First-principles data

According to HSE06@PBE, a free-standing 2D crystal of tetragonal barium tetrafluorostannate (2-layer-thick film) has an EA of 1.97 eV.
At the LAK level, Pb4Te3Se (Pm-3m) (remark: doubtful: the cell and its end members may not have kept one structure) shows an energy relative to the composition-weighted average of PbTe and PbSe in their Fm-3m forms of 24.99 meV atom⁻¹.
According to rev-vdW-DF2, Cd2ZnS2Se (I-4m2) (remark: doubtful: it includes the strain energy of another functional's geometry) has an enthalpy of formation of -0.72 eV per atom.
At the DFT-LDA level, a (100)-oriented surface of monoclinic NaHS (sodium hydrosulfide) (P21/m, #11) (11.3-Å-thick slab) shows a specific surface energy of 0.35 J/m².
According to GGA-PBEsol, rhombohedral InAlS3 (R3c, #161) (remark: without LO-TO splitting) has an ω_max(Γ) of 368 cm-1.
According to GGA-PBE, the orthorhombic TaMoCo2(110) surface (Pmmm, #47) (8.6-Å-thick slab) has a density of states N(E) averaged over approximately EF ± 0.2 eV of 1.231 states/eV per atom.
According to SevenNet-0 (machine-learned potential), monoclinic PdIrCo3 (P2/m, #10) has an enthalpy of formation of 0.11 eV per atom.
According to r2SCAN meta-GGA, fluorine at the oxygen position in rutile hafnium oxide (P42/mnm, #136) (12.5% F doping) has a cell spin magnetic moment of 0.970 Bohr magnetons and a max. atomic spin moment ms of 0.350 Bohr magnetons.
According to DFT-LDA, a sheet of Janus SnSSe (P3m1) (4 layers) (remark: doubtful) has a valence band maximum below the vacuum level of 6.79 eV.
At the RPBE level, monoclinic Mg2AlInP2O10 (P21, #4) (remark: doubtful) shows an orientationally averaged effective hole mass (harmonic average) of 5.046 m_e.
At the HSE06 hybrid DFT level, a free-standing 2D crystal of ordered SnSe0.5S1.5 shows a computed largest energy gap near the Fermi level of 1.976 eV and a computed electronic gap between occupied and empty levels of 1.976 eV.
According to HSE06 hybrid DFT, niobium at the molybdenum position in a sheet of MoSe2 (molybdenum diselenide) (14.3% Nb doping) has a valence band maximum below the vacuum level of 5.72 eV.
At the r2SCAN meta-GGA level, the orthorhombic ordered Ga0.8Al0.2P(100) surface (Imm2, #44) (5.8-Å-thick slab) shows a ⟨dNN⟩ of 2.335 Å, an extent of the slab's atomic coordinates along the surface normal of 4.257 Å and a shortest interatomic distance of 2.316 Å.
At the GGA-PBEsol level, Zr2Au (I4/mmm) (remark: doubtful) shows a density of states N(E) averaged over approximately EF ± 0.2 eV of 0.532 states/eV per atom.
According to GGA-PBEsol, the (001) surface of Sr2CuO3 (Immm) (18.8 Å film) has an E_vac − EF of 2.14 eV.
According to GGA-PBE, neutral interstitial hydrogen in WC-type tantalum carbide (periodic cell with 36 atoms) has a density of states N(E) averaged over approximately EF ± 0.4 eV of 0.660 states/eV per atom.
According to GGA-PBEsol, a (10-10) thin film of ZnSe (zinc selenide) (~10 Å thick, outermost Se replaced by S) has an EA of 4.02 eV.
According to GGA-PBEsol, the tetragonal Ti2AuCu(110) surface (P4mm, #99) (4.5-Å-thick slab) has an E_vac − EF of 4.35 eV.
According to EAM (force field), the trigonal W2Ta(10-10) surface (P-3m1, #164) (7.9-Å-thick slab) has a specific surface energy of 2.82 J/m².
According to MACE-MPA-0 (machine-learned potential), a neutral Ba vacancy in cubic BaZrO3 (Pm-3m) (40-atom cell, from the pure elements) has a ΔEf of 7.26 eV.
According to SevenNet-0 (machine-learned potential), Mg2TiGeO6 (R3) has an enthalpy of formation of -2.52 eV per atom.
At the DFT-LDA level, IrPtSi2 (P21/m) shows a density of states N(E) averaged over approximately EF ± 0.2 eV of 0.133 states/eV per atom.
According to GLLB-SC, SnGeSSe (Pmc21) has a computed Eg (direct) of 1.198 eV.
According to RPBE, orthorhombic CoNi2S4 (Fddd, #70) has a density of states N(E) averaged over approximately EF ± 0.4 eV of 0.511 states/eV per atom.
At the GGA-PBEsol level, nitrogen at the oxygen position (site 2 of 4) in monoclinic ordered Hf0.5Zr0.5O2 (Pc, #7) (6.25% N doping) shows a cell spin magnetic moment of 0.999 Bohr magnetons and a max. atomic spin moment ms of 0.423 Bohr magnetons.
According to PBE+D3(BJ), a sheet of Sn2Ge2SeS7 has an electron effective mass m* of 0.39 m_e.
According to PET-OMat-S (machine-learned potential), bismuth at the titanium position in trigonal HfZrTiN3 (P3m1, #156) (substituted fraction x = 1/4) has a substitution energy E_sub of 7.55 eV.
According to GGA-PBE, C49 titanium disilicide (Cmcm, #63) (remark: doubtful: it includes the strain energy of another functional's geometry) has an enthalpy of formation of -0.56 eV per atom. Measurements on TiSi2 (Fddd) find a formation enthalpy of -171 kJ/mol (solute-solvent drop calorimetry).
At the GGA-PBEsol level, the (10-10) surface of MgTe (P63mc) (7.9 Å film) shows a specific surface energy of 0.36 J/m².
According to revTPSS, a neutral I interstitial in CsCl-type TlI (Pm-3m) (32-atom cell, I-rich) (remark: doubtful: it includes the strain energy of another functional's geometry) has a ΔEf of 1.32 eV.
At the GGA-PBEsol level, La3BiSc2Al2O12 (P-4) shows an enthalpy of formation of -3.21 eV per atom.
According to GGA-PBEsol, a neutral titanium vacancy defect in rhombohedral TiNbH4 (R-3m, #166) (periodic cell with 24 atoms) has an average displacement of first-nearest-neighbor atoms away from the defect site of -0.033 Å and a maximum atomic displacement in the host lattice of 0.092 Å.